{"formula": "H₂Sn₂SOI₂", "sg": "Cm, #8", "xc": "r2SCAN meta-GGA", "mean electronic relative permittivity": 5.713, "long-wavelength refractive index (mean over directions)": 2.390}
{"formula": "Zn₂MoWS₈", "sg": "P2, #3", "xc": "optB88-vdW", "volume [Å³ per atom]": 20.9}
{"formula": "Heusler TiCo₂Al", "sg": "Fm3̄m, #225", "case": "ε_biax = +1.2% in the (001) plane", "xc": "r2SCAN meta-GGA", "density of states within about 0.2 eV of the Fermi level [states/eV per atom]": 0.301, "mean Fermi velocity [10⁵ m/s]": 4.349, "spin polarisation near the Fermi level [%]": 98.27, "largest spin moment on one atom [μB]": 0.832, "energy relative to the unstrained cell [meV/atom]": 3.832, "mean in-plane stress, positive in tension [GPa]": 3.933, "measured": "unstrained TiCo2Al (Fm-3m): ordered moment 0.35 μB (for Co)"}
{"formula": "V₄NbSi₄", "sg": "I4/m, #87", "xc": "GGA-PBEsol", "lowest optical phonon at the zone centre (negative if imaginary) [cm⁻¹]": -174.6}
{"formula": "AgCu₆Si", "sg": "P6̄m2, #187", "xc": "PET-MAD-S 1.6 (machine-learned potential)", "bulk modulus [GPa]": 134}
{"formula": "InGa₅Sb₆", "sg": "P3m1, #156", "xc": "r2SCAN+SOC", "formation energy [eV per atom]": -0.21}
{"formula": "Sc₂GaAl₂N₅", "sg": "R3m, #160", "xc": "r2SCAN+D3(BJ)", "hole mass (harmonic mean over directions) [m_e]": 0.730}
{"formula": "ZrSi₃CGe₃", "sg": "Amm2, #38", "xc": "GGA-PBEsol", "theoretical band gap [eV]": 0.00}